{"compound": "cubic spinel CdIn₂O₄", "method": "GGA-PBE", "average electron effective mass [mₑ]": 0.15}
{"compound": "NaTlCl₃", "space_group": "Fm3̄m", "method": "GGA-PBEsol", "average electron effective mass [mₑ]": 0.23}
{"compound": "Pb₂BiNbO₆", "space_group": "Pmm2", "system": "fixed Ba₂BiNbO₆ cell", "method": "HSE06@PBE", "calculated Eg [eV]": 2.29}
{"compound": "Fe3Pt2Pd3", "space_group": "P-4m2", "system": "on the lattice of Fe3Pt2Ni3", "method": "LDA", "calculated Eg [eV]": 0.00}
{"compound": "MnCoAs", "space_group": "P4/nmm", "system": "(001) biaxial strain, ε∥ = +2%, ε⊥ = 0", "method": "MACE-MPA-0 (machine-learned potential)", "strain-induced change in total energy [meV per atom]": 7.529, "average of the two in-plane principal stresses (tension taken as positive) [GPa]": 4.130}
{"compound": "ZnCr₂O₂Se₂", "space_group": "Cm", "system": "non-spin-polarized", "method": "GGA-PBEsol", "volume [Å3/atom]": 13.9}
{"compound": "NaLiS2", "space_group": "P3m1", "system": "P3m1 order with 75% unlike pairs", "method": "PBE+D4", "remark": "doubtful", "directional harmonic mean hole mass ⟨1/mh*⟩⁻¹ [mₑ]": 0.886}
{"compound": "Sn₄SiGe₃", "space_group": "P3m1", "method": "PET-MAD-S 1.6 (machine-learned potential)", "volume [Å3/atom]": 28.6}
{"compound": "CdS", "space_group": "P63mc", "system": "+2.4% shear strain between [11-20] and [1-100]", "expt.": "unstrained CdS (phase not stated): electron mass = 0.2 m_e (isotropic)", "method": "GGA-PBE", "average electron effective mass [mₑ]": 0.12}
{"compound": "Sn₃SiO₈", "space_group": "Pmmm", "method": "GGA-PBEsol", "calculated Eg [eV]": 0.57}
{"compound": "CrP", "space_group": "P6̄m2", "expt.": "CrP (Pnma): density = 5.49 g/cm³ (X-ray)", "method": "GGA-PBEsol", "volumetric mass density [g/cm^3]": 5.772, "average nearest-neighbor distance [Å]": 2.303, "unit-cell edge length a [Å]": 3.040, "c lattice constant [Å]": 2.983, "shortest interatomic distance involving Cr [Å]": 2.303}
{"compound": "LiKBr₂", "space_group": "P4/mmm", "method": "AM05", "directional harmonic mean hole mass ⟨1/mh*⟩⁻¹ [mₑ]": 2.507}
{"compound": "Mg₃ZnO₄", "space_group": "Cmmm", "method": "PBE+D3(BJ)", "calculated Eg [eV]": 3.20}
{"compound": "InGaPSb", "space_group": "Pmm2", "method": "MACE-MPA-0 (machine-learned potential)", "minimum optical phonon frequency ω_min at the Γ point (imaginary modes negative) [cm-1]": 62.41}
{"compound": "InGa2P2As", "space_group": "Imm2", "method": "GGA-PBEsol", "heat of formation [eV atom⁻¹]": -0.29}
{"compound": "CdCl2-type MgCl₂", "expt.": "band gap = 9.2 eV", "method": "r2SCAN+D3(BJ)-ATM", "calculated Eg [eV]": 6.45}
{"compound": "VSe", "space_group": "Fm-3m", "expt.": "VSe (P63/mmc): volume = 16.59 Å³/atom (diffraction)", "method": "GGA-PBEsol", "remark": "not the ground state", "volume [Å3/atom]": 17.6}
{"compound": "LaScAl₂O₆", "space_group": "I4̄2m", "method": "GGA-PBE", "directional harmonic mean hole mass ⟨1/mh*⟩⁻¹ [mₑ]": 1.065}
{"compound": "HfPtSi", "space_group": "F-43m", "method": "GGA-PBE", "average electron effective mass [mₑ]": 1.03}
{"compound": "NaAgB2", "space_group": "P-6m2", "system": "at 6 GPa", "method": "GGA-PBE", "volume [Å3/atom]": 12.6}
{"compound": "Ba₃Ti₂SnO₉", "space_group": "Amm2", "system": "+2.4% uniaxial deformation along [001]", "method": "GGA-PBE", "average electron effective mass [mₑ]": 2.73}
{"compound": "B2 RuAl", "space_group": "Pm3̄m", "system": "pressure: 4 GPa", "method": "PET-OMat-S (machine-learned potential)", "remark": "without LO-TO splitting", "highest optical phonon frequency at Γ [cm-1]": 318}
{"compound": "FeCoPtNi", "space_group": "Pmmm", "method": "GGA-PBEsol", "longest Ni–X distance (X = first-shell neighbor) [Å]": 2.578}
{"compound": "NaBiNH", "space_group": "R3m", "method": "rev-vdW-DF2", "directional harmonic mean hole mass ⟨1/mh*⟩⁻¹ [mₑ]": 0.518}
{"compound": "Ba₄TlCdSn₂", "space_group": "R3̄m", "method": "r²SCAN", "heat of formation [eV atom⁻¹]": -0.61}
{"compound": "TaW₂O₈", "space_group": "Cmmm", "method": "GGA-PBE", "calculated Eg [eV]": 0.00}
{"compound": "cubic BSb", "method": "GW (G0W0 from PBE)", "calculated Eg [eV]": 1.19}
{"compound": "ZnGeN2", "space_group": "R-3m", "expt.": "ZnGeN2 (Pna21): band gap = 3.2 eV", "method": "HSE06@PBE", "calculated Eg (direct) [eV]": 2.101}
{"compound": "Ge7Si3", "space_group": "R3m", "system": "+0.8% biaxial strain in the (10-10) plane", "method": "GFN1-xTB (tight binding)", "calculated Eg (direct) [eV]": 0.641}
{"compound": "Sr2ZrSnO6", "space_group": "Amm2", "method": "HSE06@PBE", "calculated Eg [eV]": 5.45}
{"compound": "Rb2PbSeSO6", "space_group": "R-3m", "method": "GGA-PBE", "heat of formation [eV atom⁻¹]": -1.31}
{"compound": "Ru₅Pt₃", "space_group": "Pmm2", "system": "+1% uniaxial deformation along [100]", "method": "GGA-PBE", "volume [Å3/atom]": 14.5}